Computed values

RbLi(NO3)2 (I-42d) by evGW0 => theoretical band gap 8.7 eV
MnInMoO4 (Imma) by r2SCAN+U => formation enthalpy -1.9 eV atom⁻¹
monoclinic BCu5O3Se (P2_1/c, No. 14) by r2SCAN+rVV10 => theoretical band gap 1.2 eV
orthorhombic FeGa2Ge (Cmc2_1, No. 36) by r2SCAN => formation enthalpy 0.1 eV atom⁻¹
tetragonal Fe2O4Zr (I-4, No. 82) by r2SCAN => formation enthalpy -2.3 eV atom⁻¹
monoclinic ScTe4TiTl2 (P2/m, No. 10), double counting: fixed, kelvin: 600 by PBEsol+DMFT at 600 K with a fixed double counting => magnetic-ion contribution to the states at the poorer edge of the DMFT gap (0 if there is no gap or a wide band sets it) 0.00 %
hexagonal Mn2Mo (P6_3/mmc, No. 194), j: 1.0, double counting: fixed, bands: r2scan, kelvin: 600 by r2SCAN+DMFT at 600 K with J = 1 eV and a fixed double counting => magnetic-ion contribution to the states at the poorer edge of the DMFT gap (0 if there is no gap or a wide band sets it) 0.00 %
orthorhombic AsAuO3 (Pnna, No. 52) by r2SCAN => volume 20 Å³/atom
Sr2Ge (Fm-3m), (331) surface by r2SCAN => specific surface energy 0.6 J/m²
InW2N5 (Cccm) by r2SCAN => total magnetic moment per atom 0.0 Bohr magnetons per atom
monoclinic MnN4PrZn3 (P2_1/m, No. 11) by r2SCAN => D_calc 6.62 g/cc, E_hull (compound itself excluded from the hull) 28 meV per atom, density of states at the Fermi level 0.08 per eV per atom
orthorhombic Cu5In3 (Pmm2, No. 25), (001) surface plane by r2SCAN => specific surface energy 0.8 J/m²
monoclinic BeCaMnP2 (P2_1/m, No. 11) by r2SCAN => volume 18 Å³/atom
V2SiO5 (Fddd) by HSE06 => average altermagnetic spin splitting (HSE06) 0.054 eV
monoclinic LaNbO4 (P2_1/c, No. 14) by r2SCANh => theoretical band gap 4.7 eV; vs lab value: LaNbO4 (monoclinic fergusonite, C2/c): band gap = 4.35 eV (powder, UV-vis diffuse reflectance)
hexagonal MoP2V (P-6m2, No. 187) by r2SCAN => D_calc 6.26 g/cc, E_hull (compound itself excluded from the hull) 24 meV per atom, energy of cohesion 5.05 eV atom⁻¹, density of states at the Fermi level 0.60 per eV per atom